When the (11-21) surface of In2SbAs (P3m1) is calculated with r2SCAN+rVV10, the surface energy is 0.7 J m⁻². When Ru2Pd3Sb5 (Pmn21) is calculated with r2SCAN+rVV10, the calculated bandgap is 0.0 eV. When WCu (Pbcm) is calculated with r²SCAN, the E_f is 0.1 eV/atom. When LiLa2MoO6 (P21/c) is calculated with HSE06, the maximum local magnetic moment is 0.48 μB, the magnetization is 0.09 T and the energy change from FM to the most stable non-FM ordering is 2 meV per magnetic atom. We ran r²SCAN on Ta2VO6 (Pbcn) and found that its mean atomic volume is 11 Å3/atom. In experiments on Ta2VO6 (P42/mnm), the volume is 11.05 Å³/atom (diffraction). When FePd3Al4 (Im-3m) is calculated with r²SCAN, the modulus of rigidity is 72 GPa and the Young's modulus is 188 GPa. We ran r²SCAN on NiV2O6 (P21/c) and found that its magnetization M is 0.0 μB per atom. We ran r2SCAN+rVV10 on Au₂SnO₄ (P1) and found that its magnetization M is 0.0 μB per atom.